HSE06 gives lutetium yttrium oxide (Lu3YO) [Pm-3m, no. 221] (at 0.5 gigapascals) (remark: without LO-TO splitting) a highest Γ-point phonon frequency of 213 cm-1.
rev-vdW-DF2 predicts that SiC [P-6m2] (at 4 GPa) has a calculated lowest direct bandgap of 1.661 eV. In the lab, SiC (cubic, F-43m) at ambient pressure shows a smallest direct gap of 6.0 eV (300 K).
HSE12s predicts that strontium beryllium antimonide (Sr2BeSb2) [Cmc21, no. 36] has a calculated energy band gap of 0.00 eV.
PBEsol gives cesium mercury zirconium sulfide (Cs2Hg3Zr2S8) [P-1, no. 2] a mean atomic volume of 28.5 Å3/atom.
r²SCAN predicts that Li2MgIr3Ni3Ga3 [Imm2] has a mean atomic volume of 12.5 Å3/atom.
HSE12s predicts that ZrZn intermetallic [Pnma, no. 62] has a mean atomic volume of 19.0 Å3/atom. As measured, ZrZn (Pm-3m) has a volume of 18.56 Å³/atom (diffraction).
DSH predicts that Tl2HSBr [P21/m, no. 11] has a calculated energy band gap of 2.92 eV.
r²SCAN predicts that ordered Hf0.5Zr0.5O2 [Pmn21, no. 31] has a lowest zone-center optical phonon frequency (negative if imaginary) of 89.37 cm-1, an average ε∞ of 5.539 and a mean long-wavelength refractive index of 2.354.